Computed values

Within HSE06, tetragonal AlMnV (space group I4mm) (remark: without LO-TO splitting) is found to have a highest phonon wavenumber at q = 0 (without LO–TO splitting) of 438 cm⁻¹.
rhombohedral In4CdP4Se (space group R3m) (using the CdGa4P4Se cell parameters) was studied in PBEsol (remark: without LO-TO splitting), where its highest phonon wavenumber at q = 0 (without LO–TO splitting) equals 409 cm⁻¹.
Within MACE-MPA-0 (machine-learned potential), orthorhombic CuPtCo (space group Imm2) (remark: without LO-TO splitting) is found to have a highest phonon wavenumber at q = 0 (without LO–TO splitting) of 197 cm⁻¹.
tetragonal Pb2C (space group I-4m2) was studied in PET-OMat-S (machine-learned potential) (remark: without LO-TO splitting), where its highest phonon wavenumber at q = 0 (without LO–TO splitting) equals 493 cm⁻¹.
B3 zinc monoxide (uniaxial strain ∥ [001]: -1.2%) was studied in Tersoff (force field) (remark: without LO-TO splitting), where its highest phonon wavenumber at q = 0 (without LO–TO splitting) equals 687 cm⁻¹. When ZnO (P63mc) is measured, the highest zone-centre phonon is 552 cm⁻¹ (the silent B1 mode, at 10 K, by inelastic neutron scattering, on a single crystal).
cubic RbCs2AsF6 (space group Fm-3m) (+1.6% strain along the [110] axis, no transverse cell relaxation) was studied in PET-MAD-S 1.6 (machine-learned potential) (remark: without LO-TO splitting), where its highest phonon wavenumber at q = 0 (without LO–TO splitting) equals 454 cm⁻¹.
In2C3N6 (space group C2/m) was studied in r2SCAN (remark: without LO-TO splitting), where its highest phonon wavenumber at q = 0 (without LO–TO splitting) equals 2124 cm⁻¹.
Within HISS, cubic tin(IV) oxide (space group Pa-3) (+0.75% shear deformation between [110] and [001]) (remark: without LO-TO splitting) is found to have a highest phonon wavenumber at q = 0 (without LO–TO splitting) of 704 cm⁻¹. When unstrained SnO2 (rutile, P42/mnm) is measured, the highest zone-centre phonon is 782 cm⁻¹ (single crystal, B2g, Raman active).
Within PET-OMat-S (machine-learned potential), CaAuZn2Ge (space group I4mm) (remark: without LO-TO splitting) is found to have a highest phonon wavenumber at q = 0 (without LO–TO splitting) of 200 cm⁻¹.
tetragonal InSc2Mg (space group P4/mmm) was studied in PBEsol (remark: without LO-TO splitting), where its highest phonon wavenumber at q = 0 (without LO–TO splitting) equals 268 cm⁻¹.
Within HSE06, B1 gallium mononitride (biaxial ε_∥ = -1%, (111) plane) (remark: without LO-TO splitting) is found to have a highest phonon wavenumber at q = 0 (without LO–TO splitting) of 282 cm⁻¹. Experiment gives unstrained GaN (F-43m) a highest zone-centre phonon of 552 cm⁻¹.
Within PET-OMAD-S (machine-learned potential), trigonal Mg2SeTe (space group P3m1) (remark: without LO-TO splitting) is found to have a highest phonon wavenumber at q = 0 (without LO–TO splitting) of 286 cm⁻¹.